How well do first-principles methods describe CdHgC4N4Se4 (I-4)?

Lattice constant a: calculated: r²SCAN 11.78 Å | expt.: 11.649 Å (291 K, diffraction); 11.658 Å (X-ray diffraction)
Volume: calculated: r²SCAN 22.95 Å³/atom; MACE-MPA-0 (machine-learned potential) 25.62 Å³/atom; GGA-PBEsol 23.3 Å³/atom | expt.: 21.87 Å³/atom (291 K, diffraction)